With PBE+D3(BJ), we obtain for GeMoAs$_{2}$F$_{4}$ (space group No. 38) a density of 4.028 g/cm³, a mean NN distance of 1.948 Å, a length of lattice vector a of 5.884 Å and a mean bond length between the As site and its 2 nearest neighbours of 2.402 Å.
Measurements on FeSi (P213) find a density of 6.1 g/cm³ (cubic, 298 K) and a = 4.49 Å (B20, powder, mechanically alloyed, formed alongside B2 Fe(Al,Si)). With DFT (r2SCAN), we obtain for ε-FeSi (space group P213) a density of 6.524 g/cm³, a mean NN distance of 2.257 Å, a length of lattice vector a of 4.405 Å and a mean bond length between the Fe site and its 7 nearest neighbours of 2.363 Å.
With DFT (r2SCAN), we obtain for ordered W$_{0.5}$Mo$_{0.5}$O$_{3}$ (space group No. 12) a density of 5.970 g/cm³, a mean NN distance of 1.899 Å, a length of lattice vector a of 9.082 Å, a unit-cell parameter b of 5.378 Å, a c-axis lattice parameter of 5.239 Å and a β (conventional cell) of 125.2 degrees.
With DFT (PBEsol), we obtain for Cs$_{2}$Rb$_{2}$NI (space group No. 6) a density of 3.031 g/cm³, a mean NN distance of 2.875 Å, a length of lattice vector a of 8.073 Å, a unit-cell parameter b of 5.700 Å, a c-axis lattice parameter of 14.17 Å and a β (conventional cell) of 104.0 degrees.
With rev-vdW-DF2, we obtain for GeSc$_{4}$Te$_{7}$ (space group No. 164) a density of 5.435 g/cm³, a mean NN distance of 2.888 Å, a length of lattice vector a of 4.129 Å, a c-axis lattice parameter of 23.71 Å and a mean bond length between the Sc site and its 6 nearest neighbours of 2.942 Å.
With DFT (PBE), we obtain for ScIn$_{2}$GaO$_{6}$ (space group No. 148) (R$\bar{3}$ ordering, 100% unlike pairs) a density of 6.022 g/cm³, a mean NN distance of 2.053 Å, a length of lattice vector a of 5.392 Å and a c-axis lattice parameter of 28.94 Å.
Calculations on Pb$_{3}$Si (space group No. 187) with DFT (PBEsol) yield a density of 9.807 g/cm³, a mean NN distance of 3.011 Å, a length of lattice vector a of 3.351 Å, a c-axis lattice parameter of 22.62 Å and a mean bond length between the Pb site and its 4 nearest neighbours of 3.263 Å.
Experiment gives unstrained LaAlO3 (pseudocubic perovskite, R-3c) a density of 6.51 g/cm³ (single crystal, 298 K). With DFT (PBE), we obtain for cubic perovskite lanthanum aluminium oxide (biaxially strained by +1% in the (001) plane) a density of 6.330 g/cm³, a mean NN distance of 2.067 Å, a shortest bond length from O to its first coordination sphere of 1.892 Å, a longest O–neighbour distance in the first coordination sphere of 1.925 Å and a strain component in the direction normal to (001) of -0.730 %.
In experiments on TiN (Fm-3m), the density is 5.43 g/cm³ (face-centred cubic) and a = 4.25 Å (rock-salt, annealed at 1700 C). Calculations on titanium(III) nitride with DFT (r2SCAN) yield a density of 5.393 g/cm³, a mean NN distance of 2.120 Å, a length of lattice vector a of 4.240 Å and a mean bond length between the Ti site and its 6 nearest neighbours of 2.120 Å.
Calculations on A15 Mo$_{3}$Ga (biaxially strained by -2% in the (001) plane) with DFT (PBE) yield a density of 9.965 g/cm³, a mean NN distance of 2.522 Å, a shortest bond length from Ga to its first coordination sphere of 2.723 Å, a longest Ga–neighbour distance in the first coordination sphere of 2.792 Å and a strain component in the direction normal to (001) of 1.250 %.
As measured, Pd2Ge (Fe2P type, P-62m) has a density of 10.69 g/cm³ (X-ray density). With DFT (PBEsol), we obtain for Pd$_{2}$Ge (space group No. 194) a density of 10.82 g/cm³, a mean NN distance of 2.569 Å, a length of lattice vector a of 4.269 Å, a c-axis lattice parameter of 5.555 Å and an average distance from the Pd site to its first coordination shell of 2.758 Å.
With DFT (PBEsol), we obtain for MgCd$_{2}$ZnSe$_{4}$ (space group No. 8) a density of 4.984 g/cm³, a mean NN distance of 2.527 Å, a length of lattice vector a of 15.55 Å, a unit-cell parameter b of 4.195 Å, a c-axis lattice parameter of 7.286 Å and a β (conventional cell) of 117.9 degrees.
Calculations on CuAl2-type iron distannide (AFM stacking of FM (110) layers) with DFT (PBEsol) yield a density of 8.951 g/cm³ and a mean NN distance of 2.705 Å.
In experiments on InAs (zincblende, F-43m), the density is 5.667 g/cm³. With DFT (PBEsol), we obtain for wurtzite indium monoarsenide (space group No. 186) (remark: doubtful) a density of 5.613 g/cm³.
Calculations on BaSrHfPbO$_{6}$ (space group No. 216) with DFT (PBEsol) yield a density of 8.006 g/cm³, a mean NN distance of 2.240 Å, a length of lattice vector a of 8.369 Å and a mean bond length between the Pb site and its 6 nearest neighbours of 2.136 Å.
With DFT (PBEsol), we obtain for TiVSi$_{2}$ (space group No. 47) a density of 4.817 g/cm³, a mean NN distance of 2.535 Å, a length of lattice vector a of 3.406 Å, a unit-cell parameter b of 3.756 Å, a c-axis lattice parameter of 4.176 Å and a mean bond length between the V site and its 12 nearest neighbours of 2.679 Å.
With DFT (PBE), we obtain for Na$_{2}$TaNbO$_{6}$ (space group No. 25) a density of 5.447 g/cm³, a mean NN distance of 2.067 Å, a length of lattice vector a of 3.960 Å, a unit-cell parameter b of 7.919 Å, a c-axis lattice parameter of 4.042 Å and a mean bond length between the Na site and its 12 nearest neighbours of 2.830 Å.
Experimentally, LaMn2Si2 (I4/mmm) has a = 4.116, c = 10.615 Å (295 K, powder X-ray diffraction). Calculations on LaMn$_{2}$Si$_{2}$ (space group No. 139) with DFT (PBEsol) yield a density of 6.147 g/cm³, a mean NN distance of 2.506 Å, a length of lattice vector a of 3.964 Å, a c-axis lattice parameter of 10.49 Å and a mean bond length between the La site and its 16 nearest neighbours of 3.199 Å.
With DFT (r2SCAN), we obtain for ordered Sn$_{0.25}$Si$_{0.75}$O$_{2}$ (space group No. 1) a density of 2.429 g/cm³, a mean NN distance of 1.642 Å, a length of lattice vector a of 5.053 Å, a unit-cell parameter b of 7.211 Å, a c-axis lattice parameter of 7.257 Å and a mean bond length between the Sn site and its 4 nearest neighbours of 1.936 Å.
With PBE+D3(BJ), we obtain for CuSnO$_{2}$ (space group No. 99) (remark: doubtful) a density of 5.742 g/cm³ and a c-axis lattice parameter of 4.220 Å.
Measurements on TiS2 (hexagonal, P-3m1) find a density of 3.22 g/cm³. Calculations on TiS2 (space group P63/mmc) with PBE+D3(BJ) yield a density of 3.385 g/cm³, a mean NN distance of 2.426 Å, a length of lattice vector a of 3.305 Å, a c-axis lattice parameter of 11.61 Å and a shortest interatomic distance involving Ti of 2.426 Å.
Experimentally, AgCd (Pm-3m) has a = 3.32 Å (CsCl type). Calculations on AgCd (space group No. 221) with DFT-LDA yield a density of 10.43 g/cm³, a mean NN distance of 2.835 Å, a length of lattice vector a of 3.274 Å and a mean bond length between the Ag site and its 8 nearest neighbours of 2.835 Å.
Calculations on NbNBr (space group No. 164) with PBE+D3(BJ) yield a density of 5.993 g/cm³, a mean NN distance of 2.328 Å, a length of lattice vector a of 3.217 Å, a c-axis lattice parameter of 23.11 Å and an average distance from the Nb site to its first coordination shell of 2.262 Å.
Experimentally, BaCu2O2 (I41/amd) has a = 5.722, c = 10.064 Å (diffraction). With DFT (PBE), we obtain for BaCu$_{2}$O$_{2}$ (space group No. 141) a density of 5.713 g/cm³, a mean NN distance of 2.015 Å, a length of lattice vector a of 5.822 Å, a c-axis lattice parameter of 10.16 Å and a mean bond length between the Ba site and its 6 nearest neighbours of 2.832 Å.
Calculations on SnSSe (space group No. 10) with PBE+D3(BJ) yield a density of 5.279 g/cm³, a mean NN distance of 2.638 Å, a length of lattice vector a of 5.927 Å, a unit-cell parameter b of 3.757 Å, a c-axis lattice parameter of 6.490 Å and a β (conventional cell) of 90.62 degrees.
Experimentally, unstrained K2TiCl6 (Fm-3m) has a density of 2.4 g/cm³ (298 K). Calculations on vacancy-ordered double perovskite potassium hexachlorotitanate(IV) (+0.8% [110] uniaxial strain) with DFT (PBEsol) yield a density of 2.444 g/cm³, a mean NN distance of 2.578 Å, a shortest bond length from Ti to its first coordination sphere of 2.331 Å, a longest Ti–neighbour distance in the first coordination sphere of 2.335 Å and a ⟨ε$_{⊥}$⟩ of -0.217 %.
Calculations on GaAlPBi (space group No. 6) with DFT (PBE) yield a density of 5.247 g/cm³ and a mean NN distance of 2.489 Å.
With DFT (PBEsol), we obtain for Ge$_{3}$As$_{4}$ (space group No. 227) a density of 5.560 g/cm³, a mean NN distance of 2.514 Å, a length of lattice vector a of 10.73 Å and a mean bond length between the As site and its 4 nearest neighbours of 2.567 Å.
Calculations on VMn$_{2}$Hf (space group No. 225) with DFT (PBEsol) yield a density of 10.63 g/cm³, a mean NN distance of 2.582 Å, a length of lattice vector a of 5.963 Å and a mean bond length between the Hf site and its 8 nearest neighbours of 2.582 Å.
Calculations on ordered Ta$_{0.25}$Nb$_{0.75}$P (space group No. 9) (Cc ordering, 50% unlike pairs) with DFT (r2SCAN) yield a density of 7.626 g/cm³, a mean NN distance of 2.534 Å, a length of lattice vector a of 9.429 Å, a unit-cell parameter b of 9.429 Å, a c-axis lattice parameter of 6.185 Å and a β (conventional cell) of 112.4 degrees.
With DFT (PBEsol), we obtain for Mn$_{3}$CdZn$_{2}$ (space group No. 65) a density of 8.095 g/cm³, a mean NN distance of 2.631 Å, a length of lattice vector a of 3.892 Å and a unit-cell parameter b of 11.62 Å.
With DFT-LDA, we obtain for KAg$_{2}$BN$_{2}$ (space group No. 139) a density of 5.815 g/cm³, a mean NN distance of 1.933 Å, a length of lattice vector a of 4.033 Å, a c-axis lattice parameter of 10.31 Å and a mean bond length between the Ag site and its 4 nearest neighbours of 2.368 Å.